Calculated properties

Crystal	Symmetry	System	Method	Remark	Result	experiment
CaNbRh₂	#123	(110) surface plane, t_film = 4.4 Å	HSE06	-	calculated energy gap 0.00 eV	-
GeTe	-	neutral Ge-on-Te antisite in a sheet, 32-atom cell, Te-rich	HSE06	doubtful: it includes the strain energy of another functional's geometry	defect formation energy 1.72 eV	-
VMoIr₁₀	#44	-	HSE06	-	calculated energy gap 0.00 eV	-
LaAg4Al2	-	(100) film, about 10 Å thick (on the ordered crystal's own axes)	r2SCAN	doubtful	DOS near EF (about ±0.2 eV) 0.496 states/eV per atom	-
MgCdS2	Pmc21	(110) surface, 14.1 Å film	TASK	-	ionization energy 6.44 eV	-
LaYBiTe	R3m	(11-20) surface, 6.7 Å film	PET-MAD-S 1.6 (machine-learned potential)	-	surface energy per unit area 0.94 J m-2	-
RuCoNi2Si8	Fmmm	Zn substituting for Ni, 1 in 4	r2SCAN	-	DOS near EF (about ±0.4 eV) 0.224 states/eV per atom	-
zircon-type ScVO4	I41/amd	Pd substituting for V, 1 in 8	LDA+U	-	net μ_spin per cell 1.001 μB; largest local spin magnetic moment μ_spin 0.367 μB	-
ScF₃	#221	-	B1WC	-	calculated maximum gap around the Fermi energy 8.295 eV; calculated energy gap between occupied and unoccupied states 8.295 eV	-
4H-CdBr₂	-	two-dimensional structure, layer number N = 1	mTASK	-	ionization energy 7.86 eV	-
Au8In	I4/mmm	-	SOGGA	-	ΔHf -0.06 eV/atom	-
SrFeN₂	#14	-	PBEsol	-	bulk modulus B 104 GPa	-
CuBS2	I-42d	-	HSE12s	-	calculated maximum gap around the Fermi energy 2.860 eV; calculated energy gap between occupied and unoccupied states 2.860 eV	band gap 3.61 eV (powder, UV-Vis diffuse reflectance)
SrCoTeO5	C2/c	-	HSE06	-	a-axis lattice constant 6.880 angstrom; length of lattice vector b 9.440 angstrom; c-axis length 7.448 angstrom; calculated density 5.347 g/cm³; average nearest-neighbour interatomic distance 1.993 angstrom; angle β between the conventional lattice vectors a and c 114.6 degrees	-
Ti₂Mo₂C₃	#166	point defect N_C (next to 6 Ti), site fraction 1/12	r2SCAN	-	DOS near EF (about ±0.4 eV) 0.292 states/eV per atom	-
Cd₂Hg₂Se₃Te	#1	point defect Bi_Hg (next to 2 Se and 2 Te), site fraction 1/8	vdW-DF3-opt2	doubtful: it includes the strain energy of another functional's geometry	energy of substitution 0.77 eV	-